orthorhombic PdAg$_{2}$Ga in Fmmm was studied in DFT (PBEsol), where its speed of sound (shear waves, polycrystal) equals 1.677 km s⁻¹ and its elastic Debye temperature θ$_{D}$ equals 225.5 K.
Within DFT-LDA, trigonal InAl$_{5}$As$_{3}$Sb$_{3}$ in P3m1 (biaxial ε$_{∥}$ = -0.5%, (11-20) plane) is found to have an average volume per atom of 26.0 Å³/atom.
Within DFT (PBEsol), PbSc2RuO6 in R3 (remark: doubtful: two programs disagree under PBEsol) is found to have a maximum local spin moment of 1.156 μ_B.
Within r2SCAN meta-GGA, tetragonal Zr$_{2}$WNi in P4/mmm is found to have a min. optical phonon freq. at Γ (imag. as negative) of 108.6 cm^-1.
monoclinic Ti$_{3}$CuAl$_{2}$ in Pm was studied in DFT (PBEsol), where its min. optical phonon freq. at Γ (imag. as negative) equals 77.38 cm^-1, its electron-phonon coupling constant λ equals 0.481 and its electronic MFP λ$_{e}$ (T = 300 K) equals 4.202 nm.
Within r2SCAN meta-GGA, monoclinic NaSnH in P2$_{1}$/m (remark: doubtful: the gap is so narrow that the bands may be crossed or inverted) is found to have a calculated minimum direct band gap of 0.136 eV.
Within DFT (PBEsol), orthorhombic Cs$_{2}$SeS$_{2}$ in Cmc2$_{1}$ (remark: doubtful) is found to have a static dielectric constant of 8.4.
Within PET-OMAD-S (machine-learned potential), tetragonal MgHfGa$_{2}$ in P4/mmm is found to have a K$_{0}$ of 80 GPa.
tetragonal ordered Sr$_{0.5}$Ca$_{0.5}$O in P4/nmm (4:4 superlattice) was studied in HSE06 hybrid DFT, where its calculated bandgap energy equals 4.85 eV.
Sc2Al3N5 in Imm2 was studied in r²SCAN+SOC (remark: doubtful), where its directionally averaged hole effective mass (harmonic mean) equals 4.358 mₑ.
tetragonal TaPd$_{2}$Ni in P4/mmm was studied in HSE06 hybrid DFT, where its average volume per atom equals 14.3 Å³/atom.
Within SevenNet-0 (machine-learned potential), cubic LiYPdSi in F-43m is found to have a speed of sound (longitudinal, polycrystalline) of 4.271 km s⁻¹, a speed of sound (shear waves, polycrystal) of 1.341 km s⁻¹ and an elastic Debye temperature θ$_{D}$ of 176.9 K.
Cu2CdSiS3Se in Cm was studied in DFT (PBEsol), where its average electron effective mass equals 0.15 mₑ.
Within rev-vdW-DF2, orthorhombic SrSeS in Cmcm is found to have a min. optical phonon freq. at Γ (imag. as negative) of -28.64 cm^-1.
Within HSE06 hybrid DFT, tetragonal ZrTaRu$_{2}$ in P4/mmm (remark: doubtful) is found to have an average Fermi velocity of 7.379 10⁵ m/s.
CsLiZnS2 in I-4m2 was studied in DFT (PBEsol), where its calculated bandgap energy equals 2.62 eV.
Within DFT (PBEsol), orthorhombic ZnCdHg$_{2}$SeTe$_{3}$ in Pmm2 is found to have a formation energy of -0.29 eV/atom.
Experiment gives TaGe2 (P6222) a volume of 15.79 Å³/atom (diffraction). orthorhombic tantalum digermanide in Fddd was studied in r2SCAN meta-GGA, where its average volume per atom equals 16.2 Å³/atom.
Within r2SCAN meta-GGA, cubic Na$_{3}$TeF in Pm-3m is found to have an average volume per atom of 20.3 Å³/atom.
monoclinic ordered Sn$_{0.25}$Ge$_{0.75}$Se in Pm was studied in DFT-LDA, where its min. optical phonon freq. at Γ (imag. as negative) equals 34.78 cm^-1.
tetragonal CuAuZnPbSe$_{4}$ in I-4 was studied in DFT (PBEsol), where its formation energy equals -0.22 eV/atom.
rhombohedral Bi$_{4}$Al$_{3}$N$_{7}$ in R3m was studied in DFT-LDA, where its density of states N(E) averaged over approximately E$_{F}$ ± 0.4 eV equals 0.260 states/eV per atom.
Within MACE-MPA-0 (machine-learned potential), hexagonal Y$_{3}$Pt$_{2}$CuAl$_{3}$ in P-62m is found to have a formation energy of -0.91 eV/atom.
As measured, BaWO4 (scheelite, I41/a) has a bulk modulus of 52 GPa (300 K, powder x-ray diffraction under pressure). Within DFT (PBEsol), tetragonal barium tungstate in I4$_{1}$/amd is found to have a K$_{0}$ of 58 GPa.